Simulation summary

Crystal; Space group; Case; Theory; Remark; Result; expt.
Mn3V2O8; P-1; -; CHGNet 0.3.0 (machine-learned potential); -; bulk modulus K 31 GPa; Mn3V2O8 (Cmce): bulk modulus = 106 GPa (high-pressure X-ray diffraction to 12 GPa)
TaNb5S6; P-31m; +1% biaxial strain in the (0001) plane; GGA-PBEsol; -; volume 15.3 Å³/atom; -
LiAgS; F-43m; -; r²SCAN; doubtful: the cell is unstable against strain in DFT; "C11 49.89 GPa; C12 64.06 GPa; C44 -5.63 GPa"; -
SrAg2Sn3; No. 191; -; HSE; -; formation energy per atom -0.23 eV/atom; -
famatinite (Cu3SbS4); -; (100) biaxial strain, ε = +0.8%; GGA-PBEsol; -; "D(E) averaged from about 0.2 eV below to about 0.2 eV above EF 0.273 states/eV per atom; strain energy 0.622 meV atom⁻¹; avg. in-plane stress (+ = tension) 0.648 GPa"; -
Sr6SnSiNF; No. 216; -; SevenNet-0+D3(BJ) (machine-learned potential); -; "longitudinal sound speed in the polycrystalline material 3.704 km/s; speed of sound (shear waves, polycrystal) 2.058 km/s; Debye temperature from elastic wave velocities 227.0 K"; -
YGa; No. 63; -; r²SCAN; -; "theoretical density 5.510 g/cm^3; avg. NN distance rNN 2.827 Å; a-axis length 4.340 Å; unit cell dimension b 10.84 Å; length of lattice vector c 4.066 Å; average Ga-site bond length (9 nearest neighbors) 2.985 Å"; a = 4.302, b = 10.86, c = 4.073 Å (diffraction, on the paper's own axes)
LuAuSi; No. 186; in the unit cell of LaAuSi; HSE; doubtful; calculated E_gap 0.00 eV; -
In2AlN3; No. 156; (0001) biaxial strain, ε = -1%; r²SCAN; without LO-TO splitting; highest Γ-point phonon frequency 764 cm^-1; -
Mn2YBiO6; No. 146; -; PET-OMat-S (machine-learned potential); -; "C44 59.80 GPa; Poisson's ratio νH in the Hill approximation 0.283; longitudinal sound speed in the polycrystalline material 5.294 km/s; speed of sound (shear waves, polycrystal) 2.914 km/s; Debye temperature from elastic wave velocities 416.9 K"; -
SbRh3; No. 221; (001) biaxial strain, ε = +2.4%; PET-OMat-S (machine-learned potential); without LO-TO splitting; highest Γ-point phonon frequency 203 cm^-1; -
Y3Cd2Ag; No. 123; -; GGA-PBEsol; -; formation energy per atom -0.36 eV/atom; -
YScCO; No. 186; in the unit cell of YAlCO; MS-B86bl; -; calculated minimum direct band gap 1.853 eV; -
AgAl7; No. 69; -; GGA-PBEsol; -; "total EPC strength λ 0.491; electronic mean free path at T = 300 K 12.50 nm"; -
CaNiZn; No. 74; -; r²SCAN; -; "theoretical density 5.314 g/cm^3; avg. NN distance rNN 2.720 Å; a-axis length 5.334 Å; unit cell dimension b 5.362 Å; length of lattice vector c 7.173 Å; average Zn-site bond length (12 nearest neighbors) 2.859 Å"; -
ordered Ga0.25Al0.75As0.25Sb0.75; No. 160; uniaxially strained by -1.5% along [1-100]; GGA-PBEsol; -; "strain energy 1.614 meV atom⁻¹; uniaxial normal stress (compression negative) -1.254 GPa"; -
Zn3InAlSe5S; No. 146; -; GGA-PBEsol; -; "direction-averaged optical dielectric constant 7.134; mean long-wavelength refractive index 2.671"; -
PdNi3Ge2; P4mm; -; HSE; -; D(E) averaged from about 0.2 eV below to about 0.2 eV above EF 0.136 states/eV per atom; -
A15 Cr3Pt; Pm-3n; -; LDA; -; D(E) averaged from about 0.2 eV below to about 0.2 eV above EF 1.423 states/eV per atom; -
GeSi2; I-4m2; -3% biaxial strain in the (001) plane; PET-MAD-S 1.6 (machine-learned potential); -; "mean phonon thermal conductivity κph at a temperature of 300 K 82.36 W/m·K; phonon thermal conductivity κph in the plane normal to c at 300 K 88.09 W/m·K; average lattice thermal conductivity of the isotopically pure crystal at 300 K 93.94 W/m·K"; -
Ca3Ga2O6; No. 139; P = 6 GPa; GGA-PBEsol; -; static dielectric constant 36.4; -
In2O3; No. 160; -; HSE; doubtful: it includes the strain energy of another functional's geometry; formation energy per atom -1.57 eV/atom; In2O3 (bixbyite, Ia-3): formation enthalpy = -926 kJ/mol, or -1.92 eV/atom
HfAgGa2; No. 123; in the unit cell of NbAgGa2; r²SCAN; doubtful; mean carrier speed at the Fermi energy 7.668 10⁵ m/s; -
Ti2Mo2Se5Te3; P3m1; on the lattice of W2Mo2Se5Te3; revTPSS; -; D(E) averaged from about 0.4 eV below to about 0.4 eV above EF 0.445 states/eV per atom; -
ceria (CeO2); Fm-3m; -4.5% biaxial strain in the (110) plane; LDA+U; -; volume 12.6 Å³/atom; unstrained CeO2 (Fm-3m): volume = 13.20 Å³/atom (diffraction)
Ba2CuO2F; R-3m; -; LDA+U; -; bulk modulus K 57 GPa; -
CdBe6S7; No. 160; -; PET-MAD-S 1.6+D3(BJ) (machine-learned potential); -; min. optical phonon freq. at Γ (imag. as negative) 43.26 cm^-1; -
Cu2CoBr4; No. 121; -; r²SCAN; -; volume 25.1 Å³/atom; -
ordered AlP0.5Sb0.5; No. 115; (110) biaxial strain, ε = -2%; r²SCAN; -; "strain energy 7.079 meV atom⁻¹; avg. in-plane stress (+ = tension) -2.347 GPa"; -
V2MoTe6; No. 12; -; PBEsol+DMFT; -; "largest long-lived d-shell local moment in the paramagnetic state 0.278 Bohr magnetons; max. instantaneous d moment 1.931 Bohr magnetons; m*/m_band 1.234"; -
BaCdSe2; No. 194; -; MACE-MPA-0 (machine-learned potential); -; min. optical phonon freq. at Γ (imag. as negative) 29.83 cm^-1; -
CaMgAg4; No. 216; -; LDA; -; formation energy per atom -0.25 eV/atom; -